DFT results

| Compound | Space group | Case | experimental value | Functional | Remark | Static dielectric constant |
|---|---|---|---|---|---|---|
| LaBiO2Se | I4mm | - | - | r²SCAN | - | 41.6 |
| Ca2SnO4 (calcium orthostannate) | Pbam | - | - | r²SCAN+D3(BJ)-ATM | - | 11.4 |
| LiLuTe2 | P-3m1 | - | - | r²SCAN+D3(BJ)-ATM | - | 17.3 |
| CdBe2S2Se | Imm2 | -1.6% uniaxial strain along [100] | - | GGA-PBEsol | - | 9.2 |
| Ba2CuO2I | R-3m | - | - | GGA-PBEsol | - | 8.8 |
| SrMg7O8 | P3m1 | - | - | r²SCAN | - | 6.2 |
| AuScS2 | R-3m | - | - | GGA-PBEsol | - | 13.9 |
| SrCaMgPSb | Cmc2_1 | - | - | GGA-PBEsol | doubtful | 16.2 |
| PbZn2Te3 | Imm2 | - | - | GAM | - | 14.4 |
| pyrite-type SiN2 | - | +0.5% uniaxial strain along [110] | - | r²SCAN+D3(BJ) | - | 10.6 |
| paratellurite (tellurium dioxide) | - | +1.2% uniaxial strain along [100] | unstrained TeO2 (P41212): static permittivity = 23.4 (single crystal, 298 K) | GGA-PBEsol | - | 26.3 |
| KYS2 | P-3m1 | on the lattice of KBiS2 | - | r²SCAN | - | 12.1 |
| BeHgS2 | I-42d | - | - | GGA-PBEsol | - | 14.1 |
| Y2SnSe4 | C2/m | - | - | GGA-PBEsol | doubtful | 31.4 |
| Mg2HgZnTe4 | I-42m | - | - | r²SCAN | - | 11.0 |
| BeCd4Te5 | I-4 | at 2 GPa | - | GGA-PBEsol | doubtful | 11.0 |
| CsBaN3O6 | R3 | on the lattice of CsCaN3O6 | - | GGA-PBEsol | - | 6.7 |
| Ba2LaNbO6 | C2/m | - | static permittivity = 45 (Hakki-Coleman resonator) | r²SCAN | - | 47.5 |
| CsNO2 (cesium nitrite) | Imm2 | - | - | GGA-PBEsol | - | 5.1 |
| MgLa2SnO6 | R-3 | - | LaMg0.5Sn0.5O3 (alloy, P21/c): static permittivity = 20 (ceramic, microwave frequency) | DFT-LDA | - | 50.0 |
| MgZn6Se7 | R3m | - | - | GGA-PBEsol | - | 9.9 |
| SrHfO3 (strontium hafnate) | R-3 | +2% biaxial strain in the (0001) plane, other dimensions held | unstrained SrHfO3 (Pnma): static permittivity = 28 (single crystal) | r²SCAN | - | 14.0 |
| monoclinic bismuth trioxide | - | -0.8% biaxial strain in the (001) plane | unstrained Bi2O3 (P21/c): static permittivity = 40 | GGA-PBEsol | - | 34.0 |
| Ba4BiSb3O10 | P1 | - | - | GGA-PBEsol | - | 27.8 |
| CdMgZnSSe2 | Cc | +0.75% uniaxial strain along [010] | - | r²SCAN | - | 8.4 |
| CdLuNO | Pmma | on the lattice of MgLuNO | - | r²SCAN+D4 | doubtful | 12.3 |
| La2O2S (lanthanum oxysulfide) | Pnnm | - | - | r²SCAN | - | 32.8 |
| LiNbO3 (LN) | P4mm | - | LiNbO3 (R3c): static permittivity = 28 (single crystal, 298 K, component along modulating field) | GGA-PBEsol | - | 39.9 |
| LaTlS2 | R3m | - | - | GGA-PBEsol | - | 22.8 |
| Ga2AlPAs2 | P3m1 | - | - | GGA-PBEsol | doubtful | 13.7 |
| Ba3CaTa2O9 (barium calcium tantalate) | P-3m1 | +1.5% shear strain between [1-100] and [11-20] | unstrained Ba3CaTa2O9 (P-3m1): static permittivity = 30 (ceramic, at microwave frequency) | r²SCAN | - | 46.2 |
| Na3TaSeS3 | Cm | - | - | r²SCAN | - | 5.8 |